Calculated properties

crystal	symmetry	system	functional	remark	computed band-gap energy [eV]	observed
orthorhombic Nb₂Pd₄InGa	Pmmm	+4.5% shear strain between [001] and [100]	GAM	-	0.00	-
monoclinic Fe₂I₅Br	Cm	on the lattice of Ir2I5Br	rVV10	-	0.00	-
monoclinic Pt₇In₃	C2/m	-	mBEEF	-	0.00	-
tetragonal AcInOTe₂	P4/nmm	-	HSE06 hybrid DFT	-	1.04	-
trigonal Fe₂Si	P3̄m1	-0.5% biaxial strain in the (0001) plane	MS1	doubtful	0.00	-
TiRh3	Pm-3m	-	HSE06 hybrid DFT	-	0.00	band gap 0 eV (a metal, no gap)
Ba5Se4Te	I4/m	on the lattice of Sr5Se4Te	HSE06 hybrid DFT	-	2.26	-
monoclinic CdSbSe₂Cl	C2/m	-	DFT-LDA	-	0.98	-
cubic LiMgPtPb	F4̄3m	-	LDA+SOC	-	0.00	-
Ni8GaGe2	Immm	-	HSE06 hybrid DFT	-	0.00	-
tetragonal WCo₂Ni	P4/mmm	+2.4% uniaxial strain along [001]	HSE06 hybrid DFT	-	0.00	-
hexagonal Sb2Te	P-3m1	+1.5% uniaxial strain along [11-20]	HSE06+D3(BJ)	-	0.00	-
monoclinic Sn₄SSe₃	C2/m	-2.4% uniaxial strain along [001]	SCAN	-	0.00	unstrained Sn4SSe3 (alloy, Pnma): band gap 0.94 eV (300 K)
rhombohedral Ca₂NiPdO₆	R3̄	R-3 order with 0% unlike pairs	HSE06 hybrid DFT	-	2.30	-
VMo3B4	Cmc21	Cmc21 order with 40% unlike pairs	r2SCAN+SOC	-	0.00	-
triclinic C₆H₂₂Br₄N₂Sn	P1̄	-	HSE06+D3(BJ)	-	5.18	-